Calculated properties

Sr (space group Fm-3m)
functional: DFT (LDA)
isotropic shear modulus: 8.14 GPa
isotropic Young's modulus: 20.5 GPa
isotropic Poisson's ratio: 0.260
elastic constant C11: 17.5 GPa
elastic constant C12: 12.6 GPa
elastic constant C13: 12.6 GPa
lab value: shear modulus 6.2 GPa (α (fcc)), Young's modulus 15.7 GPa (α (A1), 298 K), Poisson's ratio 0.28 (fcc, polycrystal), C11 14.7 GPa (single crystal, 298 K), C12 9.9 GPa (single crystal, 298 K)

marcasite-type osmium diphosphide (space group Pnnm)
functional: B3LYP
formation energy: -0.57 eV/atom
lab value: formation enthalpy -31.5 kcal/mol (298 K)

C15 GdAl$_{2}$
functional: RPBE
bulk modulus: 72 GPa
lab value: bulk modulus 80 GPa

D023 zirconium trialuminide
functional: DFT-HSE06
volume: 17.2 Å³/atom
lab value: volume 17.26 Å³/atom (diffraction)